Simulation summary

According to DFT (r2SCAN), TiCuB in Cmcm (-0.75% biaxial strain in the (001) plane) (remark: without LO-TO splitting) has a highest-frequency Γ mode without LO–TO splitting of 860 cm⁻¹.

At the optB88-vdW level, Ge3Se4 in Pbam (remark: doubtful: it includes the strain energy of another functional's geometry) shows a formation enthalpy of -0.15 eV atom⁻¹.

At the DFT-PBEsol level, GaYN2 in P2/m shows a cell volume per atom of 12.0 Å³ per atom.

According to hybrid DFT (HSE06), ordered InP0.25Sb0.75 in R3m (on the lattice of Ga4PSb3) (remark: doubtful) has a calculated minimum direct band gap of 0.216 eV.

At the optB88-vdW level, RhMoZrHf in P4mm (at 9 GPa) shows a cell volume per atom of 17.2 Å³ per atom.

At the DD-PBE0 level, gallium(III) nitride in R3m shows a calculated minimum direct band gap of 3.225 eV. Experiment gives GaN (wurtzite, P63mc) a band gap of 3.4 eV (optical).

According to DFT (r2SCAN), Al2AgLiTe3Se in Cm has a formation enthalpy of -0.70 eV atom⁻¹.

At the DFT-PBEsol level, Ag6AsPS8 in Pm shows a formation enthalpy of -0.15 eV atom⁻¹.

At the DFT-PBEsol level, Tl2HSI in P4mm (remark: without LO-TO splitting) shows a highest-frequency Γ mode without LO–TO splitting of 2531 cm⁻¹.

At the DFT (r2SCAN) level, BiLaO4 in I41/a shows a crystallographic density Dx of 7.604 g cm⁻³, an average distance from each atom to its closest neighbor of 2.097 Å, an a-axis length of 5.540 Å, a cell length c of 11.72 Å and an average nearest-neighbor distance at the 4-coordinate Bi site of 2.020 Å.

According to DFT (r2SCAN), CsCl-type PdMn (+2.4% biaxial strain in the (001) plane, other dimensions held) (remark: not the ground state) has a DOS near EF (about ±0.2 eV) of 0.480 states/eV per atom, a spin polarisation in the vicinity of the Fermi level of -39.80 %, a maximum local spin moment of 4.307 Bohr magnetons and a mean in-plane stress σ∥ (positive = tensile) of 4.997 GPa. Measurements on unstrained PdMn (P4/mmm) find an ordered moment of 4.4 μB (for Mn, neutron diffraction).

At the r2SCAN+D3(BJ) level, Ba2SnS4 in Ama2 shows an orientationally averaged effective hole mass (harmonic average) of 0.829 m_0.

At the DFT-PBEsol level, MgSc2Ir in P4/mmm (on the lattice of MgSc2Ni) shows a DOS near EF (about ±0.2 eV) of 0.740 states/eV per atom, a direction-averaged Drude plasma frequency of 3.554 eV, an ωp (basal plane) of 3.979 eV, a free-carrier plasma energy in the c direction of 2.495 eV, an orientation-averaged ρλ product of 14.05 10⁻¹⁶ Ω m² and a bulk resistivity × MFP, basal plane of 11.69 10⁻¹⁶ Ω m².

According to hybrid DFT (HSE06), BaSrZnMoO6 in F-43m has a formation enthalpy of -2.37 eV atom⁻¹.

At the hybrid DFT (HSE06) level, GaZrSc2C in P4/mmm shows a bulk modulus of 122 GPa.

According to DFT (r2SCAN), AlCo2Ge2 in P-3m1 (remark: without LO-TO splitting) has a highest-frequency Γ mode without LO–TO splitting of 360 cm⁻¹.

According to DFT (r2SCAN), ordered PbGe0.5Si0.5 in I212121 has a crystallographic density Dx of 7.030 g cm⁻³, an average distance from each atom to its closest neighbor of 2.594 Å, an a-axis length of 6.234 Å, a length of lattice vector b of 6.239 Å, a cell length c of 12.52 Å and a mean bond length at the Pb site for 4-fold coordination of 2.837 Å.

According to DFT-PBEsol, InCuCl4 in I-4 has a cell volume per atom of 27.2 Å³ per atom.

At the MACE-MPA-0 (machine-learned potential) level, Ir5Pt3 in P4/mmm (remark: without LO-TO splitting) shows a highest-frequency Γ mode without LO–TO splitting of 181 cm⁻¹.

According to hybrid DFT (HSE06), ZrYAs2 in R-3m (remark: without LO-TO splitting) has a highest-frequency Γ mode without LO–TO splitting of 241 cm⁻¹.

According to DFT (r2SCAN), SnPb3Se3Te in R3m (-1% biaxial strain in the (0001) plane) has an energy relative to the unstrained structure of 1.190 meV atom⁻¹ and a mean in-plane stress σ∥ (positive = tensile) of -0.682 GPa.

According to hybrid DFT (HSE06), NaLiGeF6 in P312 has a calculated energy band gap of 8.89 eV.

According to PET-MAD-S 1.6 (machine-learned potential), SnCa2GeP4 in I-4 has a formation enthalpy of -0.63 eV atom⁻¹.

According to HISS, Al3InAs2SbP in Pm has a calculated minimum direct band gap of 1.619 eV and an orientationally averaged effective hole mass (harmonic average) of 0.231 m_0.